Simulation summary

[a fit to the RPA's screening (on r2SCAN's bands)] NaTl3Se4 (space group I422): inverse screening length = 1.15 Å⁻¹
[r²SCAN] orthorhombic KAu4Ga (space group Cmcm): formation energy from the elements = -0.24 eV per atom
[PBEsol+DMFT at 600 K] monoclinic CsMoP2S7 (space group C2), double counting: following, kelvin: 600: magnetic-ion contribution to the states at the poorer edge of that gap = 62 %
[r2SCAN+D3] monoclinic Hg2As3Br (space group C2/c): formation energy from the elements = -0.21 eV per atom
[r2SCAN+U] CuNiMn3O8 (space group R3m): net spin moment = 0.00 μ_B/atom
[HSEsol] tetragonal Li2SrAs2 (space group I4/mmm): atomic volume = 19.9 Å3/atom
[PBE] LiCdRe3N6 (space group R3): calculated density = 10.19 g/cc, energy above the lowest-energy combination of other phases = 2 meV/atom, cohesive energy = 5.37 eV per atom
[r²SCAN] tetragonal La2MgBi4 (space group P-4m2): net spin moment = 0.00 μ_B/atom
[r2SCAN+rVV10] trigonal IrSeI (space group P3m1): net spin moment = 0.00 μ_B/atom
[DD-r2SCANH with spin-orbit coupling] cubic Rb2SiCl6 (space group Fm-3m): theoretical band-gap energy = 6.28 eV
[a learned potential, at 300 K with vibrations, on a structure that the potential relaxed and DFT didn't] monoclinic Cs4Sb2S5 (space group C2): vibrationally corrected equilibrium volume at 300 K (machine learning interatomic potential) = 38.56 Å3/atom
[r²SCAN] orthorhombic MgWO4 (space group Imma): calculated density = 5.83 g/cc, cohesive energy = 6.03 eV per atom [experiment: MgWO4 (P2/c): density 6.89 g/cm³]
[r2SCAN+U] cubic Na3MoF6 (space group Fm-3m): calculated density = 3.15 g/cc, energy above the lowest-energy combination of other phases = 130 meV/atom
[G0W0@HSE06] layered LiCrO2 (space group R-3m): G0W0/HSE06 lowest spin-allowed direct bandgap = 5.68 eV, spin splitting of the conduction band edge (HSE06+G0W0) = 0.00 eV, HSE06+G0W0 band gap = 5.63 eV, exchange splitting of the valence band maximum from G0W0 on top of HSE06 = 0.00 eV
[r²SCAN] tetragonal UCr4C4 (space group I4/m): atomic volume = 10.9 Å3/atom
[PBE] tetragonal Sr4PtBi2 (space group I-42d): theoretical minimum direct band gap = 0.55 eV
[r²SCAN] layered perovskite Ag2La2Ti3O10: atomic volume = 12.5 Å3/atom [experiment: volume 12.43 Å³/atom (diffraction)]
[r²SCAN] orthorhombic BeClF (space group Cmc2_1): calculated density = 2.04 g/cc, energy above the lowest-energy combination of other phases = 3 meV/atom, cohesive energy = 4.57 eV per atom
[r2SCANh] trigonal CsNaMoO4 (space group P3): theoretical minimum direct band gap = 5.95 eV, calculated density = 3.99 g/cc, energy above the lowest-energy combination of other phases = 28 meV/atom
[r2SCAN+U] cubic CaMnO2 (space group Fd-3m): atomic volume = 12.3 Å3/atom
[r²SCAN] monoclinic Y5Co2Zn4 (space group P2/m): calculated density = 5.89 g/cc, energy above the lowest-energy combination of other phases = 61 meV/atom, cohesive energy = 3.51 eV per atom, DOS(E_F) = 0.57 per eV per atom
[PBE] monoclinic RbFeSiO4 (space group Cm): formation energy from the elements = -2.07 eV per atom
[r²SCAN] orthorhombic TlCuO2 (space group Cmcm): formation energy from the elements = -0.67 eV per atom
[PBE] orthorhombic CrO3 (space group Ama2): calculated density = 2.23 g/cc, energy above the lowest-energy combination of other phases = -67 meV/atom, cohesive energy = 5.03 eV per atom [experiment: CrO3 (orthorhombic, Ama2): density 2.81 g/cm³; CrO3 (rhombic, Ama2): cohesive energy 4.4911 eV per atom (0 K)]
[r²SCAN] FeNiPt2 (space group P4/mmm): formation energy from the elements = -0.30 eV per atom
[PBE] tetragonal Y2Mg2Ru (space group I4/mmm): net spin moment = 0.00 μ_B/atom
[r2SCAN+rVV10] Ta4AlC3 (space group P63/mmc): calculated density = 12.86 g/cc, energy above the lowest-energy combination of other phases = 4 meV/atom, cohesive energy = 8.21 eV per atom, DOS(E_F) = 0.35 per eV per atom [experiment: density 13.2 g/cm³ (β (413 MAX phase), theoretical density from lattice parameters)]
[vdW-DF3-opt2] rhombohedral Cs2O (space group R-3m): atomic volume = 32.6 Å3/atom
[r²SCAN] rhombohedral ScVWO7 (space group R3m): formation energy from the elements = -2.77 eV per atom
[HSEsol] cubic MgTe (space group F-43m): theoretical minimum direct band gap = 3.25 eV, theoretical energy gap including spin-orbit interaction = 2.96 eV, calculated density = 3.80 g/cc, energy above the lowest-energy combination of other phases = -473 meV/atom [experiment: band gap 3.6 eV; MgTe (hexagonal, P63mc): density 3.86 g/cm³]
[r2SCAN+D4] monoclinic S5O8Cl6 (space group C2): calculated density = 2.14 g/cc
[r2SCAN+U] monoclinic Li2MnVO4 (space group Pc): atomic volume = 11.3 Å3/atom